Calculations on Ge5SSe2Te2 in R3m, No. 160 (+1% (0001) biaxial strain) with TPSS yield a calculated lowest direct bandgap of 0.696 eV.
Calculations on AuGaSe2 in P42/m, No. 84 (+2% (110) biaxial strain) with r2SCAN yield an elastic strain energy of 2.553 meV/atom and a half-trace of the in-plane stress tensor (compression negative) of 0.659 GPa.
Calculations on Al3AsSb2 in P3m1, No. 156 with HSE06 yield a calculated bandgap of 1.08 eV.
With MACE-MPA-0 (machine-learned potential), we obtain for Ba3Zn2Sb4 in C2/m (remark: without LO-TO splitting) a maximum zone-center phonon frequency (no LO-TO splitting) of 171 cm^-1.
Calculations on MgIn3 in Pm-3m, No. 221 with vdW-DF3-opt2 yield a density of states within about 0.2 eV of the Fermi energy of 0.400 states/eV per atom and a ⟨v_F⟩ of 12.44 10⁵ m/s.
With SG4, we obtain for Sc6SiGe2Se3 in C2/m, No. 12 a V/N of 19.9 A^3/atom.
With HSE06, we obtain for Zr2WC2 in R3m, No. 160 (in the Ti2WC2 lattice) a density of states within about 0.2 eV of the Fermi energy of 0.248 states/eV per atom.
With PBEsol+D3, we obtain for Cs2SrPbBi2 in P-4m2, No. 115 a formation energy from the elements of -0.53 eV/atom.
With MS-PBEl, we obtain for Ti2NbSb in P4/mmm a density of states within about 0.2 eV of the Fermi energy of 0.777 states/eV per atom and a ⟨v_F⟩ of 3.287 10⁵ m/s.
With r2SCAN, we obtain for CsRbO2Cl in Cm, No. 8 a V/N of 29.4 A^3/atom.
Calculations on ScCo3B2 in P6/mmm, No. 191 with LDA yield a V/N of 9.7 A^3/atom. As measured, it has a volume of 10.23 Å³/atom (diffraction).
With optB86b-vdW, we obtain for HfMnRu2 in P4/mmm a total magnetic moment per atom of 0.84 μB/atom.
Calculations on CdGaBiSe in R3m, No. 160 with r2SCAN (remark: without LO-TO splitting) yield a maximum zone-center phonon frequency (no LO-TO splitting) of 216 cm^-1.
Calculations on Ca6TiS8 in Fm-3m, No. 225 with PET-OMat-S (machine-learned potential) (remark: without LO-TO splitting) yield a maximum zone-center phonon frequency (no LO-TO splitting) of 281 cm^-1.
With PET-OMat-S (machine-learned potential), we obtain for MgLu2N in P63/mmc (remark: without LO-TO splitting) a maximum zone-center phonon frequency (no LO-TO splitting) of 378 cm^-1.
Calculations on SnHfO3 in R3m with r2SCAN yield a theoretical density of 7.975 g/cc, a mean nearest-neighbour (NN) spacing of 2.058 Å, a lattice parameter a of 5.868 Å, a unit-cell parameter c of 7.231 Å and a mean distance d_avg of the 3 nearest atoms from the Sn site of 2.212 Å.
With SOGGA11-X, we obtain for Cd2TlPN4 in Pmn21 a calculated lowest direct bandgap of 2.655 eV.
Calculations on In5AlP4As2 in P3m1, No. 156 with HSE06 yield a V/N of 25.7 A^3/atom.
With r²SCAN+D3(BJ)-ATM, we obtain for AgAlS2 in P-4m2 (at 1 GPa) a calculated bandgap of 2.18 eV. Experimentally, AgAlS2 (chalcopyrite, I-42d) at ambient pressure has a band gap of 3.13 eV.
Calculations on Nb2RhNiCu2Al2 in P-4m2 with PET-OMat-S (machine-learned potential) yield a bulk modulus of 171 GPa.
With SCAN+rVV10, we obtain for VNi2Pd in P4/mmm, No. 123 a calculated bandgap of 0.00 eV.
With SCAN, we obtain for BaSiN2 in I-42d, No. 122 (+0.8% (110) biaxial strain) a calculated lowest direct bandgap of 2.942 eV. In the lab, unstrained BaSiN2 (Cmce) shows a band gap of 4.1 eV (powder, diffuse reflectance).
With PET-MAD-S 1.6 (machine-learned potential), we obtain for NbTi in Cmmm, No. 65 (remark: doubtful: it relaxed to a cell whose proportions differ from the given one's by over 8%) a V/N of 17.7 A^3/atom.
Calculations on Ce2O2Se in P-3m1, No. 164 with PBEsol (remark: without LO-TO splitting) yield a maximum zone-center phonon frequency (no LO-TO splitting) of 360 cm^-1.
Calculations on MgLi2TiSe4 in I-4, No. 82 with PBEsol yield an ε(0) of 9.1.
With PBEsol, we obtain for Ta3NbPt in Cm, No. 8 a V/N of 16.9 A^3/atom.
Calculations on Mg4Zn2S4TeSe in Cm, No. 8 with LDA yield a hole effective mass (harmonic mean over directions) of 0.526 m_e and an E_mix (ref. Mg2ZnS2Se and Mg2ZnS2Te, both Cmc21) of 4.301 meV/atom.
With r2SCAN, we obtain for hcp Al in P63/mmc, No. 194 a V/N of 16.0 A^3/atom. Experimentally, Al (Fm-3m) has a volume of 16.60 Å³/atom (diffraction).
Calculations on GeClBr in C2/m, No. 12 (under 4 GPa) with r2SCAN yield a calculated bandgap of 2.43 eV.
Calculations on TaMo3Se7Te in P3m1 (at 4.5 GPa) with optB86b-vdW yield a density of states within about 0.4 eV of the Fermi energy of 0.236 states/eV per atom.
Calculations on CaSe3 in Pc, No. 7 (in the BaSe3 lattice) with PET-OMAD-S (machine-learned potential) yield a minimum optical phonon frequency ω_min at the Γ point (imaginary modes negative) of -43.77 cm^-1.
With HSE06, we obtain for Al7As5Sb2 in R3m, No. 160 a formation energy from the elements of -0.50 eV/atom.